| crystal | space group | theory | result | measured |
|---|---|---|---|---|
| ordered Cd0.125Zn0.875P2 | No. 5 | r²SCAN | total magnetic moment per atom 0.00 μB per atom | - |
| AlB | No. 63 | r²SCAN | total magnetic moment per atom 0.00 μB per atom | - |
| HfNiPb | F-43m | r²SCAN | density 12.62 g cm⁻³; energy above the convex hull of competing phases -52 meV/atom; cohesive energy of the solid 5.01 eV per atom | - |
| KZr6Se8 | P-3 | r²SCAN | ΔEf -1.56 eV per atom | - |
| KCuHfTe2S | No. 63 | r2SCAN+rVV10 | volume 25.5 A^3/atom | - |
| Ba2WO5 | Pnma | HSE | calculated direct gap Eg^dir 4.33 eV | band gap = 3.9 eV (powder, UV-vis diffuse reflectance) |
| YZnAsO | No. 129 | HSE | calculated direct gap Eg^dir 1.81 eV; calculated fundamental gap including spin–orbit effects 1.71 eV | band gap = 1.9 eV (optical) |
| Sr23CePoTe7O48 | No. 1 | r2SCANh | volume 15.0 A^3/atom | - |
| Sc2Nb5Ga3Al20 | No. 38 | r²SCAN | ΔEf -0.43 eV per atom | - |
| Ni3CoTe8 | P2/m | r²SCAN | volume 23.1 A^3/atom | - |
| KBa6GdZr2Ti6O24 | Cm | r²SCAN | ΔEf -3.40 eV per atom | - |
| PdCu3As | P4/nmm | r²SCAN | density 9.20 g cm⁻³; energy above the convex hull of competing phases 66 meV/atom; cohesive energy of the solid 3.80 eV per atom; density of states at the Fermi level 0.39 per eV per atom | - |
| L12 Fe3Ge | - | r²SCAN | volume 12.3 A^3/atom | Fe3Ge (P63/mmc): volume = 12.21 Å³/atom (diffraction) |
| Hf2Nb3BeGeSi2 | No. 62 | GGA-PBEsol | volume 15.9 A^3/atom | - |
| (10-12)-oriented Co2OsAl3 surface | No. 164 | r²SCAN | WF 4.88 eV | - |
| Ba3AgCdS3F3 | No. 21 | HSEsol | total magnetic moment per atom 0.00 μB per atom | - |